Experimentally, In2O3 (bixbyite) at ambient pressure has an optical gap of 3.7 eV (onset of strong direct absorption, not the fundamental gap, optical absorption). We ran LC-ωPBE+SOC on In2O3 [P63/mmc] (at 4 GPa) and found that its calculated band gap is 7.74 eV.
We ran rVV10 on HgF$_2$ [P3m1] and found that its calculated band gap is 0.55 eV.
When ordered Ta$_{0.75}$Nb$_{0.25}$Cr$_2$ [P-4m2] is calculated with DFT (LDA), the calculated band gap is 0.00 eV.
In the lab, MoSe2 (3-layer polytype, R3m) shows an optical gap of 1.51 eV (nanostructure, 2 layers, photoluminescence). When 3R-MoSe$_2$ ((0001)-plane biaxial strain: +2.4%, cell clamped out of plane) is calculated with DD-RSH-CAM, the calculated band gap is 1.05 eV.
In the lab, unstrained KSbS2 (C2/c) shows a band gap of 1.67 eV (polycrystal, 300 K, database entry flagged as not calculated). When KSbS$_2$ [C2/c] (-0.75% [010] uniaxial strain) is calculated with DFT-HSE06, the calculated band gap is 2.29 eV.
When BiSbS$_2$Te [Cm] is calculated with r²SCAN+D3(BJ), the calculated band gap is 0.75 eV.
When TlCl$_2$Br [Cm] (under an applied pressure of 3 GPa) is calculated with PBEsol+D3(BJ), the calculated band gap is 1.48 eV.
When Be2MgHgSe4 [I-4] is calculated with DFT-HSE06, the calculated band gap is 2.60 eV.
We ran MS-B86bl on Sr2CdAu [Amm2] (on the lattice of Sr2MgAu) and found that its calculated band gap is 0.00 eV.
We ran HISS on Li$_2$GeSe$_3$ [Cc] and found that its calculated band gap is 3.14 eV.
When AgRhO2 (R-3m) is measured, the band gap is 1.7 eV (powder, diffuse reflectance). When AgRhO2 [P63/mmc] is calculated with TASK, the calculated band gap is 0.99 eV.
We ran r²SCAN0 on Li2TlAlSe2S2 [C2] and found that its calculated band gap is 3.01 eV.
We ran DFT-HSE06 on Ta$_2$Pb [I4/mmm] ((110) biaxial strain, ε = -3.6%) and found that its calculated band gap is 0.00 eV.
We ran GW (G₀W₀@HSE06) on GaAlS2Se [Cm] (-0.5% biaxial strain in the (100) plane) and found that its calculated band gap is 3.69 eV.
When MnPb$_2$ [I4/mcm] (sheared by +4.5% between the [110] and [001] axes) is calculated with DFT-HSE06, the calculated band gap is 0.00 eV.
When rhombohedral BiAlO$_3$ is calculated with MS2, the calculated band gap is 2.96 eV.